First-principles data

| compound | symmetry | case | functional | remark | result | lab value |
|---|---|---|---|---|---|---|
| Pb$_2$SiC | R3m | - | r2SCAN | - | density of states within about 0.2 eV of the Fermi energy 0.294 states/eV per atom | - |
| In$_3$AuPt$_2$Gd$_3$ | P$\bar{6}$2m | - | SevenNet-l3i5 (machine-learned potential) | without LO-TO splitting | highest-frequency Γ mode without LO–TO splitting 147 1/cm | - |
| Ag$_2$AsOF$_5$ | Imm2 | +2% biaxial strain in the (001) plane | r2SCAN | - | atomic volume 17.3 Å3/atom | - |
| In$_2$Cu$_2$Pd$_3$ | R$\bar{3}$m | +1% biaxial strain in the (0001) plane | HSEsol | - | atomic volume 15.7 Å3/atom | - |
| Ni$_2$W | Cmcm | +1% biaxial strain in the (001) plane | r2SCAN | - | d$_{max}$ from W to its first coordination shell 2.630 Å; ε$_{zz}$ (z normal to the (001) plane) -0.665 % | - |
| KFeSe2 | C2/c | +0.75% biaxial strain in the (001) plane | r2SCAN | - | magnetic moment 0.00 μB/atom | - |
| Nb$_2$Ta$_2$Ti$_2$C$_3$ | C2/m | +1.5% biaxial strain in the (001) plane | SevenNet-0 (machine-learned potential) | - | energy relative to the unstrained structure 6.321 meV per atom; half-trace of the in-plane stress tensor (compression negative) 4.795 GPa | - |
| Ag$_6$Si | P4/mmm | - | PBEsol | - | density of states within about 0.2 eV of the Fermi energy 0.316 states/eV per atom | - |
| MnIr3 | I4/mmm | spins up-up-down | v2-sregTM | - | magnetic moment 0.17 μB/atom | - |
| Mo$_5$Nb$_2$ | C2/m | - | PBEsol | - | Debye temperature (elastic) 437.3 K | - |
| Mg2LuSbO6 | C2/m | - | PBEsol | - | formation energy from the elements -2.50 eV/atom | - |
| AlPGeS | P3m1 | - | r2SCAN+D3(BJ) | - | directionally averaged hole effective mass (harmonic mean) 0.451 m0; polycrystalline shear modulus in the Voigt-Reuss-Hill approximation 23.92 GPa; Young's modulus (Voigt–Reuss–Hill average) 59.23 GPa; elastic tensor component C$_{11}$ 142.6 GPa; elastic tensor component C$_{12}$ 32.17 GPa | - |
| Ag$_7$Cu$_2$ | P$\bar{3}$1m | at 6 GPa | HSE03 | - | calculated bandgap 0.00 eV | - |
| Th2NAsO | P3m1 | - | r2SCAN+rVV10 | - | atomic volume 19.8 Å3/atom | - |
| AlCu$_3$Mn$_4$ | Immm | at 12 GPa | r2SCAN | - | atomic volume 10.7 Å3/atom | - |
| Al$_6$AgCu$_2$Co$_6$ | Fmmm | - | N12 | - | magnetic moment 0.41 μB/atom | - |
| TiCs$_2$I$_3$Cl$_3$ | Fmm2 | - | SevenNet-l3i5+D3(BJ) (machine-learned potential) | - | frequency of the lowest Γ-point optical mode (negative values denote imaginary frequencies) 14.80 1/cm | - |
| Pd$_8$Ru | I4/mmm | - | HSE06 | - | magnetic moment 0.69 μB/atom | - |
| MoRuCo | P63/mmc | +2.25% uniaxial strain along [1-100] | r2SCAN | - | atomic volume 13.2 Å3/atom | - |
| FeRh$_2$Nb | P4/mmm | - | PBEsol+DMFT | - | maximum dynamically screened moment of a d shell in the paramagnetic state 2.630 μB; largest instantaneous d-shell magnetic moment 2.796 μB | - |
| K$_2$RbCsCl$_4$ | P2/m | - | rSCAN | - | strong-absorption onset (α = 10 μm⁻¹) 6.442 eV; reflectance at 589 nm 5.308 %; 589 nm refractive index 1.599; absorption index k at 589 nm 0.000; 193 nm refractive index 1.980; absorption index k at 193 nm 0.143 | - |
| Au$_5$Pt | C2/m | - | PBEsol | - | formation energy from the elements 0.02 eV/atom | - |
| InZnAsSe | R3m | - | r2SCAN | - | atomic volume 25.8 Å3/atom | - |
| Zn$_4$Cu$_3$Ag | P4/mmm | - | PBEsol | - | calculated bandgap 0.00 eV | - |
| Ti$_4$Se$_7$Te | P3m1 | - | N12 | - | density of states within about 0.4 eV of the Fermi energy 0.447 states/eV per atom | - |
| Cd$_2$UO$_5$ | C2/c | +1% biaxial strain in the (001) plane | r2SCAN | - | frequency of the lowest Γ-point optical mode (negative values denote imaginary frequencies) 37.60 1/cm; relative permittivity ε$_r$ (electronic contribution, averaged over directions) 4.509; mean long-wavelength refractive index 2.123 | - |
| rock salt TiC | Fm$\bar{3}$m | - | LDA (VWN)+SOC | - | density of states within about 0.2 eV of the Fermi energy 0.154 states/eV per atom; mean carrier speed at the Fermi energy 5.426 10⁵ m/s | - |
| Ge3S5Te | P3m1 | - | TM | doubtful: it includes the strain energy of another functional's geometry | formation energy from the elements -0.28 eV/atom | - |
| TiO$_2$ | R3m | - | rev-vdW-DF2 | - | atomic volume 11.5 Å3/atom | TiO2 (P42/mnm): volume 10.38 Å³/atom (diffraction) |
| TiSe | Pnma | -3.6% biaxial strain in the (001) plane, other dimensions held | PBEsol | - | reflectance at 589 nm 47.90 %; 589 nm refractive index 2.977; absorption index k at 589 nm 2.653; 193 nm refractive index 2.178; absorption index k at 193 nm 2.247 | - |
| NiCa$_2$N$_2$ | I4/mmm | +1.2% shear strain between [001] and [110] | mBEEF | - | calculated bandgap 1.03 eV | - |
| TiWTe$_4$ | Cmm2 | - | r2SCAN+rVV10 | - | formation energy from the elements -0.34 eV/atom | - |